Calculated properties

- tetragonal Ru<sub>6</sub>Nb<sub>2</sub>Ta<sub>3</sub>Cu (space group P4mm, No. 99): DFT-PBEsol (remark: without LO-TO splitting) maximum zone-center phonon frequency (no LO-TO splitting) 243 1/cm
- tetragonal Ni<sub>3</sub>CoMn<sub>6</sub> (space group P4mm, No. 99): MEAM (force field) elastic modulus C<sub>44</sub> 66.80 GPa, Poisson's ratio ν<sub>H</sub> in the Hill approximation 0.342, isotropic aggregate V<sub>P</sub> 5.394 km/s, transverse acoustic velocity v<sub>T</sub> in polycrystalline form 2.642 km/s, elastic Debye temperature θ<sub>D</sub> 387.9 K
- AlB2-type YSi<sub>2</sub>, shear strain of +3.38% between the [1-100] and [11-20] directions: DFT-r2SCAN calculated energy band gap 0.00 eV; vs experiment: unstrained YSi2 (phase not stated): band gap = 0 eV (metallic, no gap)
- monoclinic CrNb<sub>2</sub>HfC<sub>4</sub> (space group C2/m, No. 12): MACE-MPA-0 (machine-learned potential) formation energy from the elements -0.47 eV atom⁻¹
- tetragonal FeO (space group I4/mmm, No. 139): DFT-PBEsol (remark: not the ground state) atomic volume 9.7 Å³/atom; vs experiment: FeO (R-3m): volume = 10.07 Å³/atom (8 K, diffraction)
- triclinic Co<sub>2</sub>Zr<sub>2</sub>HfSc<sub>2</sub> (space group P1, No. 1), under uniaxial strain of +2% in the [100] direction: PET-OMat-S (machine-learned potential) atomic volume 19.6 Å³/atom
- α-SnSe (space group Pnma, No. 62), +1.5% strain along [001], no Poisson relaxation: rev-vdW-DF2 directionally averaged hole effective mass (harmonic mean) 0.280 m0, elastic strain energy 0.648 meV/atom, σ (uniaxial, tension positive) 0.558 GPa; vs experiment: unstrained SnSe (orthorhombic, Pnma): hole mass = 0.15 m_e (density-of-states)
- orthorhombic PSF<sub>3</sub> (space group Pmn2<sub>1</sub>, No. 31), under an applied pressure of 4 GPa: rev-vdW-DF2 directionally averaged hole effective mass (harmonic mean) 1.558 m0
- monoclinic MoP<sub>2</sub> (space group C2/m, No. 12): DFT-r2SCAN elastic Debye temperature θ<sub>D</sub> 618.9 K
- trigonal H<sub>2</sub>Ca<sub>2</sub>O<sub>3</sub> (space group P-3m1, No. 164), under uniaxial strain of +1.6% in the [11-20] direction: ωB97X calculated E<sub>g</sub> (direct) 10.30 eV, 50th-percentile optical transition energy 16.89 eV
- CrAu6In (space group P4/mmm), spins alternating (100) planes: DFT-r2SCAN net spin moment 0.00 μB/atom
- hexagonal Ti<sub>5</sub>Ge (space group P-62m, No. 189): OFR2 mean density of states in a window of roughly ±0.2 eV centred on E<sub>F</sub> 1.129 states/eV per atom
- Al2B2NAs3 (space group Amm2): rSCAN (remark: doubtful: it includes the strain energy of another functional's geometry) formation energy from the elements -0.05 eV atom⁻¹
- monoclinic IrLi<sub>2</sub>Na<sub>2</sub>O<sub>4</sub> (space group C2/m, No. 12): DFT-r2SCAN net spin moment 0.11 μB/atom
- hexagonal AgCo<sub>7</sub> (space group P-6m2, No. 187), under uniaxial strain of +1.2% in the [11-20] direction: MACE-MPA-0 (machine-learned potential) atomic volume 11.9 Å³/atom
- trigonal Al<sub>4</sub>In<sub>2</sub>As<sub>5</sub>Sb (space group P3m1, No. 156): DFT-PBEsol formation energy from the elements -0.27 eV atom⁻¹